{"formula": "cubic CaZrO3", "sg": "Pm-3m", "xc": "PET-OMAD-S (machine-learned potential)", "wavenumber of the lowest-lying optical phonon at the Brillouin zone centre (negative if imaginary) [cm⁻¹]": -177.0}
{"formula": "B2 AlNi", "sg": "Pm-3m", "xc": "r2SCAN", "remark": "without LO-TO splitting", "highest Γ-point phonon frequency [cm⁻¹]": 311}
{"formula": "Ge3Hf3N8", "sg": "P-6", "xc": "PBE", "calculated minimum direct band gap [eV]": 1.497}
{"formula": "strontium zinc antimonide (SrZn2Sb2)", "sg": "P-3m1", "case": "+1.5% [11-20] uniaxial strain", "xc": "RPBE", "remark": "doubtful", "electronic density of states near the Fermi level (within about 0.2 eV) [states/eV per atom]": 0.040}
{"formula": "4H-silicon carbide", "case": "+2.4% (0001) biaxial strain, out-of-plane dimension fixed", "xc": "RPBE", "energy difference ΔE with respect to the unstrained lattice [meV per atom]": 20.98, "avg. in-plane stress (+ = tension) [GPa]": 12.39}
{"formula": "cadmium indium tin antimonide (CdIn2SnSb4)", "sg": "Cm", "xc": "PET-OMAD-S (machine-learned potential)", "remark": "without LO-TO splitting", "highest Γ-point phonon frequency [cm⁻¹]": 181}
{"formula": "thallium aluminum hydride (TlAlH4)", "sg": "I4/mcm", "case": "+3% isotropic strain within the (001) plane", "xc": "GLLB-SC", "calculated band gap [eV]": 1.55}
{"formula": "ordered Sn0.0625Ge0.0625Si0.875", "sg": "P-42m", "xc": "HSE06", "calculated band gap [eV]": 0.88}
{"formula": "Y-Sc-Nb compound Y2ScNb", "sg": "Pmm2", "xc": "PBE", "electronic density of states near the Fermi level (within about 0.2 eV) [states/eV per atom]": 1.232, "mean Fermi speed [10⁵ m/s]": 2.369}
{"formula": "sodium copper selenide (NaCuSe)", "sg": "P4/nmm", "case": "+0.8% isotropic strain within the (110) plane", "xc": "PBE", "remark": "without LO-TO splitting", "highest Γ-point phonon frequency [cm⁻¹]": 178}
{"formula": "tin titanium selenide (SnTiSe4)", "sg": "P-3m1", "xc": "LDA", "atomic volume [Å3/atom]": 22.4}
{"formula": "AgLiTaNbO6", "sg": "R3", "xc": "r2SCAN", "calculated band gap [eV]": 2.56}
{"formula": "ordered W0.5Mo0.5Te2", "case": "nanosheet, biaxially strained in plane by +0.8%", "xc": "r2SCAN", "remark": "without LO-TO splitting", "highest Γ-point phonon frequency [cm⁻¹]": 282}
{"formula": "Ni-Zr compound NiZr", "sg": "Pm-3m", "xc": "PET-OMat-S (machine-learned potential)", "ΔE_f [eV per atom]": -0.36, "expt.": "NiZr (Cmcm): formation enthalpy = -0.5234 eV/atom (298 K, direct synthesis calorimetry)"}
{"formula": "B2 iron monosilicide", "xc": "MACE-MPA-0 (machine-learned potential)", "ΔE_f [eV per atom]": -0.52, "expt.": "FeSi (P213): formation enthalpy = -19 kcal/mol (298 K)"}
{"formula": "LiNi", "sg": "Pm-3m", "case": "on the lattice of LiAu", "xc": "PBE", "remark": "doubtful", "magnetic moment per atom [μB per atom]": 0.00}